{"formula": "K4AgCl5", "sg": "Immm", "xc": "PW91", "V/N [A^3/atom]": 29}
{"formula": "fluorite-type HgF2", "xc": "LDA", "V/N [A^3/atom]": 14, "measured": "volume 14.17 Å³/atom (diffraction)"}
{"formula": "YVN2Br2", "sg": "R3m", "xc": "PBE+D3(BJ)", "computed minimum direct band gap [eV]": 1.224}
{"formula": "MgSn5O6", "sg": "P4mm", "xc": "rev-vdW-DF2", "unit-cell edge length a [Å]": 3.865, "cell parameter along the c axis [Å]": 14.40, "crystal density [g/cm3]": 5.511, "nearest-neighbor distance averaged over all atoms [Å]": 2.178, "smallest first-neighbour distance of oxygen [Å]": 1.981, "distance from oxygen to the furthest atom in its first coordination sphere [Å]": 2.268}